Computed values

crystal; symmetry; case; theory; remark; result; expt.
PbGe; No. 166; -; DFT-LDA; -; mean density of states in a window of roughly ±0.2 eV centred on EF 0.466 states/eV per atom; -
Ba2ZrTiO6; No. 123; uniaxial strain ε = +1.5% along [110]; r²SCAN; doubtful; me* 0.76 m₀; -
MnZn5O6; No. 8; -; GGA-PBE; not the ground state; "mass per unit volume 5.282 g/cm^3; average nearest-neighbor distance 2.004 Å; cell parameter a 12.09 Å; length of lattice vector b 3.294 Å; length of lattice vector c 7.804 Å; conventional unit-cell parameter β 104.8 degrees"; -
rhombohedral lanthanum aluminum oxide; No. 167; -; GGA-PBEsol; -; formation energy per atom -3.45 eV/atom; formation enthalpy -3588 kJ/mol for La2Al2O6 (298 K)
Ge2SnSiO8; No. 6; -; GGA-PBE; -; calculated Eg (direct) 1.768 eV; -
In3Te2S; No. 164; -; MACE-MPA-0 (machine-learned potential); -; bulk modulus B0 32 GPa; -
alpha-cristobalite-like carbon dioxide; -; -2.4% (001) biaxial strain; PET-OMat-S (machine-learned potential); -; "ΔE vs. the undeformed cell 9.686 meV/atom; average in-plane stress (tensile positive) -8.585 GPa"; -
Sn3S2Se4; No. 156; uniaxial strain ε = +0.75% along [1-100]; PBE+D3(BJ); -; calculated Eg (direct) 0.876 eV; -
WMoSe4; P-6m2; -; GFN1-xTB (tight binding); doubtful: it relaxed to a cell whose proportions differ from the given one's by over 8%; mean atomic volume 19.3 Å3/atom; -
AlIn4GaTe3Se3; -; two-dimensional (2D) nanosheet; GGA-PBEsol; doubtful; valence band maximum below the vacuum level 5.56 eV; -
GaNbC2; No. 156; -; PET-OMAD-S (machine-learned potential); -; bulk modulus B0 155 GPa; -
Mn2AuZn; No. 123; uniaxial strain ε = -1% along [110]; SevenNet-l3i5 (machine-learned potential); doubtful: it relaxed to a cell whose proportions differ from the given one's by over 8%; "ΔE vs. the undeformed cell 0.489 meV/atom; uniaxial stress (tension positive) -0.985 GPa"; -
Cd5STe4; No. 160; -; GGA-PBEsol; -; calculated Eg (direct) 0.258 eV; -
Ta3CP2; No. 155; -; BLYP; -; mean atomic volume 15.3 Å3/atom; -
3C-carborundum; No. 216; +0.5% (001) biaxial strain; EDIP (force field); -; mean atomic volume 10.4 Å3/atom; unstrained SiC (F-43m): volume 10.35 Å³/atom (diffraction)
ZrV5CN5; No. 156; +1% (0001) biaxial strain; GGA-PBEsol; -; "mean density of states in a window of roughly ±0.4 eV centred on EF 0.480 states/eV per atom; ΔE vs. the undeformed cell 3.561 meV/atom; average in-plane stress (tensile positive) 6.351 GPa"; -
Na2AgSbBr6; Fm-3m; -; r²SCAN; -; calculated Eg (direct) 2.199 eV; -
Ge2SSe3; -; two-dimensional (2D) nanosheet, with the lattice vectors of Sn2SSe3; GGA-PBE; -; "average nearest-neighbor distance 2.567 Å; vertical distance between the top and bottom atoms 2.987 Å; average of the 6 shortest interatomic distances from the Ge site 2.624 Å"; -
Y2Sc3N5; No. 12; +2% (100) biaxial strain; r²SCAN; -; "distance from N to its farthest first-shell neighbor 2.460 Å; lattice strain Δd/d0 of the (100) planes -0.882 %"; -
SrMnBi2; I-4m2; +1.5% uniaxial strain along [110]; B3LYP; doubtful: the step to a band edge, which was taken from another method's bands, may not hold here; calculated Eg (direct) 1.046 eV; -
TiTaSiGe; Pmmm; +1% biaxial strain in the (001) plane; MACE-MPA-0 (machine-learned potential); -; "ΔE vs. the undeformed cell 1.508 meV/atom; average in-plane stress (tensile positive) 1.491 GPa"; -
Pt3S2Se4; No. 12; (001)-plane biaxial strain: -2.4%, cell clamped out of plane; PBE0; -; calculated Eg (direct) 0.639 eV; -
Au3AgIn; P3m1; -; DFT-LDA; -; "mean density of states in a window of roughly ±0.2 eV centred on EF 0.322 states/eV per atom; Voigt–Reuss–Hill shear modulus 12.37 GPa; E_Hill 35.96 GPa; C11 149.1 GPa; C12 134.4 GPa; C13 97.57 GPa"; -
Ba3SrTe4; No. 221; -; DFT-LDA; -; me* 0.29 m₀; -